When Ti₄GeC₂ in Cmcm is calculated with DFT-r2SCAN, the bulk modulus B0 is 186 GPa.

We ran DFT-r2SCAN on VRh₄Zn₂Ga in P4/mmm and found that its bulk modulus B0 is 220 GPa.

When Fe3Ir2Pt in P4/mmm is calculated with DFT-r2SCAN, the bulk modulus B0 is 237 GPa.

We ran r2SCAN+U on UMoO5 in Pcca and found that its bulk modulus B0 is 164 GPa.

When BaSrCr2O8 in R-3 is calculated with DFT-r2SCAN, the bulk modulus B0 is 48 GPa.

When Ge₅Te₄Se in C2/m is calculated with r2SCAN+rVV10, the bulk modulus B0 is 57 GPa. Experiment gives Ge5Te4Se (alloy, R3m) a bulk modulus of 45 GPa (synchrotron powder XRD in a diamond anvil cell).

When HfFe₆Si₆ in P6/mmm is calculated with DFT-r2SCAN, the bulk modulus B0 is 169 GPa.

We ran DFT-r2SCAN on YIr₂Ga₅ in Immm and found that its bulk modulus B0 is 113 GPa.

When Zr₂GaTe in Cmcm is calculated with r2SCAN+rVV10, the bulk modulus B0 is 66 GPa.

We ran DFT-r2SCAN on Eu3Ga4Ge6 in C2/m and found that its bulk modulus B0 is 61 GPa.

We ran DFT-r2SCAN on CrNb₂Se₄ in C2/m and found that its bulk modulus B0 is 80 GPa.

When BaCoRuP₂ in I4̄m2 is calculated with DFT-r2SCAN, the bulk modulus B0 is 101 GPa.